Calculated properties

formula, space group, case, theory, remark, result, lab value
rhombohedral AuSn2Sb, R3m, "neutral Sn monovacancy (VSn) (site 1 of 2), vs. pure elements, 28 atoms/cell", HSE, doubtful: it includes the strain energy of another functional's geometry, formation energy 0.07 eV, -
orthorhombic Ga5Al3AsSb7, Pmm2, "Si-on-Al substitution (SiAl) (site 2 of 3), site fraction 1/6", GGA-PBEsol, doubtful, substitution energy 0.83 eV, -
orthorhombic Ag2CuZn3, Cmmm, "(010) slab, 19.0 Å thick", GGA-PBEsol, -, surface energy 1.27 J/m2, -
trigonal In2Sn7, P-31m, "(10-10) slab, 9.9 Å thick", HSE, -, theoretical band gap 0.00 eV, -
triclinic Hf2ZrTiSe8, P1, "Sb-on-Se substitution (SbSe) (site 4 of 8), site fraction 1/16", rev-vdW-DF2, -, substitution energy 2.38 eV, -
hexagonal GeS, P63mc, "ultrathin sheet, 1 monolayer", DFT-LDA, doubtful, ionization energy 6.59 eV, "GeS (orthorhombic layered, Pnma): ionisation energy 5.74 eV (XPS)"
trigonal CsPbInCl6, P312, -, GGA-PBEsol, -, lattice constant a 7.114 Å; lattice constant c 7.349 Å; density 3.442 g/cm³; mean distance to the nearest neighbour 2.668 Å; mean distance from Cl to its nearest neighbour 2.529 Å, -
Sc2In3GaN6, Cm, "O substituting for N (site 6 of 6), 1 in 24", r²SCAN, -, substitution energy -2.04 eV, -
Li17CoO18, C2, middle pair, GGA-PBEsol, doubtful: two programs disagree under PBEsol, interaction energy of the pair (negative for attraction) -1.921 eV, -
TaMoS2Te2, Pm, "neutral H interstitial, 24-atom cell", OFR2, "doubtful: the average over energy may be far from the value at the Fermi level itself, and can even change the other way", density of states within about 0.4 eV of the Fermi level 0.491 states/eV per atom, -
HgZnSn2Sb4, Ama2, -, MACE-MPA-0 (machine-learned potential), -, volume 34.1 Å³/atom, -
Rb2K2Zn2SiGe, Amm2, -, GGA-PBEsol, -, mean distance from Si to its 2 nearest neighbours 2.355 Å, -
BaMg, P4/mmm, "(101) surface, 12.1 Å film", GGA-PBEsol, -, surface energy 0.46 J/m2, -
orthorhombic RhPtGe2, Pmn21, "(010) slab, 16.6 Å thick", r²SCAN, -, surface energy 2.03 J/m2, -
triclinic CoPt4Cu5, P-1, "(100) slab, 8.5 Å thick", vdW-DF-C09, -, net magnetic moment 0.27 μB/atom, -
ZnAs2, P21/c, "Cd substituting for Zn (site 1 of 2), 1 in 16", HSE, -, substitution energy 0.49 eV, -